Simulation summary

Ni7 Sn6 Zr6 (#156) by DFT-r2SCAN -> calculated Eg 0.00 eV
Ag1 Ba8 F8 Li3 Na4 Te8 (#111) by DD-r2SCANH with spin-orbit coupling -> calculated Eg 3.87 eV
Cl1 Cu1 S5 Zn5 (#26) by DFT-HSE06 -> calculated Eg 2.15 eV
inverse spinel NiGa2O4 (#91) by DFT-HSE06 -> calculated Eg 3.63 eV; vs measured: NiGa2O4 (alloy, Fd-3m): band gap 3.8 eV (film, spectroscopic ellipsometry)
Hg1 Rh2 S4 (#10) by G0W0 with spin-orbit coupling -> calculated Eg 0.73 eV
Ba9Zr8TeO27 (Cm) by DD-r2SCANH with spin-orbit coupling -> calculated Eg 3.31 eV
CsGaS2-mC64 (#15) by DFT-HSE06 -> calculated Eg 3.75 eV
AuAlI4 (I-4) by DFT-HSE06 -> calculated Eg 3.45 eV